Simulation summary

crystal; symmetry; case; lab value; method; remark; magnetization M [μB per atom]
NbCoSi; F-43m; on the lattice of VCoSi; -; DFT (PBEsol); -; 0.00
MnHfF6; P-1; -; -; vdW-DF2; -; 0.00
Fe2CoSn; F-43m; -; -; DFT (PBEsol); -; 1.32
YFe2SiGe; I4mm; -; -; DFT-LDA; doubtful; 0.00
SrMn2H6; P6/mmm; -; -; LDA+U; -; 0.83
IrCoNi2Si2; P4mm; -; -; DFT (PBEsol); -; 0.13
CaMnCr4Se8; F-43m; -1% uniaxial strain along [111]; -; HLE16; -; 1.21
K3EuBi2S6; C2/m; -; -; r2SCAN meta-GGA; -; 0.50
Mg3Mn3Se4Te2; P3m1; +3% biaxial strain in the (0001) plane; -; DFT (PBEsol); not the ground state; 1.25
RuCo2Ag; P3m1; at 6 GPa; -; DFT (PBEsol); -; 0.71
MoRuIrO6; P3m1; +1% biaxial strain in the (0001) plane, other dimensions held; -; HSE06 hybrid DFT; -; 0.21
L12 CoPt3; -; -; saturation moment per atom 0.7 μB; optB86b-vdW+SOC; -; 0.68